[GGA-PBE] Al3BN4 (Cmc21, no. 36): volume per atom = 9.3 Å3/atom
[r²SCAN] VTa3O8 (P2/m, no. 10), -1% biaxial strain in the (001) plane: volume per atom = 11.5 Å3/atom
[MACE-MPA-0+D3(BJ) (machine-learned potential)] Al3GaIn2N6 (P31m, no. 157), +1.2% uniaxial strain along [0001]: volume per atom = 12.3 Å3/atom
[r²SCAN] InLa2 (P63/mmc, no. 194): volume per atom = 32.9 Å3/atom
[MACE-MPA-0 (machine-learned potential)] MoHfN2 (P-6m2, no. 187), -2% uniaxial strain along [1-100]: volume per atom = 10.9 Å3/atom
[GGA-PBEsol] dinickel germanide (P63/mmc, no. 194): volume per atom = 11.4 Å3/atom
[GGA-PBEsol] LiNa4H5 (I4/mmm, no. 139): volume per atom = 12.8 Å3/atom
[PET-OMat-S (machine-learned potential)] tetragonal lead titanate: volume per atom = 14.0 Å3/atom [experimental value: volume = 12.67 Å³/atom (158 K, diffraction)]